{"formula": "ordered Ga₀.₅Al₁.₅O₃", "sg": "Cm, monoclinic", "xc": "PBEsol", "electron effective mass m* [m₀]": 0.36}
{"formula": "NbTaSc₂Se₆", "sg": "R3, rhombohedral", "case": "at 1 GPa", "xc": "PBE", "V/N [Å³/atom]": 22.2}
{"formula": "NiCoHfSi₂", "sg": "I4̄m2, tetragonal", "case": "-1.5% uniaxial deformation along [001]", "xc": "PBE", "magnetic moment per atom [Bohr magnetons per atom]": 0.15}
{"formula": "ScFeO₃", "sg": "R32, rhombohedral", "xc": "rigid-ion Morse (force field)", "remark": "not the ground state", "softest optical mode frequency at q = 0 (negative if unstable) [1/cm]": 220.5}
{"formula": "SnIr₂Mg", "sg": "Fm3̄m, cubic", "xc": "SevenNet-l3i5 (machine-learned potential)", "formation enthalpy [eV/atom]": -0.32}
{"formula": "ordered Zr₀.₅Ti₀.₅Si", "sg": "Cmmm, orthorhombic", "xc": "r2SCAN", "remark": "doubtful: it includes the strain energy of another functional's geometry", "formation enthalpy [eV/atom]": -0.50}
{"formula": "FeCoB2", "sg": "I-4m2", "xc": "PBEsol", "magnetic moment per atom [Bohr magnetons per atom]": 0.40}
{"formula": "CoAg", "sg": "R-3m", "xc": "PBEsol", "theoretical band gap [eV]": 0.00}
{"formula": "SrBiO2I", "sg": "Cmcm", "case": "-1.5% uniaxial strain along [100], other dimensions held", "xc": "HSE06@PBE", "theoretical lowest direct bandgap [eV]": 4.291}
{"formula": "NbO₂", "sg": "C2/m, monoclinic", "case": "+1.2% (100) biaxial strain", "xc": "AM05", "D(E) averaged from about 0.4 eV below to about 0.4 eV above EF [states/eV per atom]": 0.293}
{"formula": "TiSSe", "case": "freestanding sheet", "xc": "WC", "remark": "doubtful", "workfunction [eV]": 5.49}
{"formula": "ordered MoSe₁.₅Te₀.₅", "sg": "P6̄m2, hexagonal", "case": "P3m1-type order, 15% pairs of dissimilar atoms", "xc": "PET-OMat-S+D3(BJ) (machine-learned potential)", "V/N [Å³/atom]": 20.8}
{"formula": "double perovskite WCoBa₂O₆", "xc": "LAK", "magnetic moment per atom [Bohr magnetons per atom]": 0.30, "measured": "saturation moment per atom = 0.21 μB (in a saturating field, 1.6 K, pulsed-field magnetization)"}
{"formula": "Na₂SiO₃", "sg": "Cmc2₁, orthorhombic", "xc": "LDA", "remark": "doubtful: it includes the strain energy of another functional's geometry", "formation enthalpy [eV/atom]": -2.58, "measured": "formation enthalpy = -363 kcal/mol (298 K)"}
{"formula": "PbGeC14", "sg": "Imm2", "xc": "PET-MAD-S 1.6 (machine-learned potential)", "softest optical mode frequency at q = 0 (negative if unstable) [1/cm]": 131.1}
{"formula": "ZrSSe", "case": "sheet, -0.8% biaxial strain in its plane", "xc": "HSE06@PBE", "conduction band minimum below the vacuum level [eV]": 4.72}
{"formula": "3R-GaSe", "case": "-3% (0001) biaxial strain", "xc": "LDA", "ΔE vs. the undeformed cell [meV/atom]": 17.50, "avg. in-plane stress (+ = tension) [GPa]": -4.150}
{"formula": "K2PtSeS", "sg": "Pmmm", "case": "-2.4% biaxial strain in the (001) plane, other dimensions held", "xc": "LDA", "remark": "without LO-TO splitting", "highest-frequency Γ mode without LO–TO splitting [1/cm]": 360}
{"formula": "Hf₃Si₃N₈", "sg": "R3, rhombohedral", "xc": "MACE-MPA-0 (machine-learned potential)", "formation enthalpy [eV/atom]": -1.18}
{"formula": "ordered Sc₀.₂₅Al₀.₇₅N", "sg": "P3m1, trigonal", "xc": "PBEsol", "softest optical mode frequency at q = 0 (negative if unstable) [1/cm]": 119.6, "mean high-frequency relative permittivity": 5.326, "static refractive index n(0) averaged over directions": 2.308, "extraordinary minus ordinary refractive index": -0.004}
{"formula": "SiNi3", "sg": "Pm-3m", "case": "on the lattice of PtNi3", "xc": "PBEsol", "⟨vF⟩ [10⁵ m/s]": 1.542, "maximum atom-resolved spin moment [μB]": 0.000, "intraband plasma frequency ωp (isotropic average) [eV]": 1.635, "bulk resistivity × MFP, directional mean [10⁻¹⁶ Ω m²]": 27.29}
{"formula": "SbNbC2", "case": "sheet", "xc": "PBEsol", "remark": "doubtful", "ionization potential [eV]": 5.89}
{"formula": "CdZnSeTe", "sg": "Pmm2, orthorhombic", "case": "-1% uniaxial deformation along [010]", "xc": "PET-OMat-S (machine-learned potential)", "V/N [Å³/atom]": 29.6}
{"formula": "Fe3CoPdNi7", "sg": "Pmm2", "case": "-0.75% biaxial strain in the (001) plane", "xc": "PBEsol", "lattice parameter a [Å]": 3.500, "b [Å]": 3.540, "c-axis length [Å]": 10.58, "crystallographic density Dx [g/cm^3]": 9.417, "mean distance to the closest neighbouring atom [Å]": 2.454, "shortest Fe nearest-neighbour distance [Å]": 2.433}